DFT results

GW (G₀W₀@PBE) run on AlSb in F-43m, -1.2% biaxial strain in the (001) plane finished: calculated electronic band gap = 1.62 eV [experimental value: unstrained AlSb (F-43m): band gap = 1.63 eV (300 K)]
PBE run on RuPdNi2Ge4 in Pm, -2.25% (001) biaxial strain finished: calculated electronic band gap = 0.00 eV
PBEsol+SOC run on Ta2Nb2Si3Ge in Pm, -0.75% (001) biaxial strain finished: calculated electronic band gap = 0.00 eV
PBEsol run on V5P4Br4 in Cm, +2% (001) biaxial strain finished: calculated electronic band gap = 0.00 eV
r2SCAN run on TlBiCr2O6 in Pmm2 finished: calculated electronic band gap = 0.00 eV
PBE run on Zr10SiAsSb6 in P-31m, +1% uniaxial deformation along [0001] finished: calculated electronic band gap = 0.00 eV
LDA run on ScIn2AlO6 in R3 finished: calculated electronic band gap = 2.50 eV
PBE run on CoNbAl6 in C2/m, at the lattice parameters of TiNbAl6 finished: calculated electronic band gap = 0.00 eV
AM05 run on NbW2CN2 in P-6m2 finished: calculated electronic band gap = 0.00 eV
GW (G₀W₀@PBE) run on gallium(III) nitride, +2.4% (11-20) biaxial strain finished: calculated electronic band gap = 2.40 eV [experimental value: unstrained GaN (wurtzite, P63mc): band gap = 3.5 eV]
LDA run on δ2-molybdenum mononitride finished: calculated electronic band gap = 0.00 eV [experimental value: MoN (P63mc): band gap = 0 eV (a metal, no gap)]
HSE06 run on PbSnO2, two-dimensional crystal, +0.5% in-plane uniaxial strain perpendicular to the shortest lattice vector finished: calculated electronic band gap = 3.27 eV
HSE06 run on chalcopyrite cadmium tin diphosphide in I-42d finished: calculated electronic band gap = 1.16 eV [experimental value: band gap = 1.17 eV (chalcopyrite)]
PBEsol run on 10H-zinc(II) sulfide in P6_3mc finished: calculated electronic band gap = 1.89 eV [experimental value: ZnS (sphalerite, F-43m): band gap = 3.67 eV]
LDA run on VCuO4 in Imma, +2% uniaxial deformation along [001] finished: calculated electronic band gap = 0.15 eV
HSE06@PBE run on BiSb3Se2Te4, two-dimensional crystal finished: calculated electronic band gap = 1.03 eV
optB86b-vdW run on ZrSn3S4Se4 in P3m1, -1.2% biaxial strain in the (0001) plane (remark: doubtful: the gap is so narrow that the bands may be crossed or inverted) finished: calculated electronic band gap = 0.04 eV
HSE06 run on HfSiC2 in P63mc, -1.6% biaxial strain in the (0001) plane finished: calculated electronic band gap = 1.40 eV
PBEsol run on CoCuAl2 in P4mm finished: calculated electronic band gap = 0.00 eV
rev-vdW-DF2 run on Pb7GeO8 in Cm, -1% biaxial strain in the (001) plane finished: calculated electronic band gap = 1.11 eV
GW (G₀W₀@PBE) run on cubic RbCdF3 in Pm-3m, on the lattice of CsCdF3 finished: calculated electronic band gap = 6.13 eV
GW (G₀W₀@PBE) run on titanium orthosilicate in F-43m finished: calculated electronic band gap = 6.97 eV
MS2 run on Pd5NiTe6 in P-3m1 finished: calculated electronic band gap = 0.00 eV
PBE run on gallium(III) antimonide, (110) plane strained biaxially by +2.4%, remaining dimensions unchanged finished: calculated electronic band gap = 0.00 eV [experimental value: unstrained GaSb (F-43m): band gap = 0.8 eV (80 K, optical absorption edge)]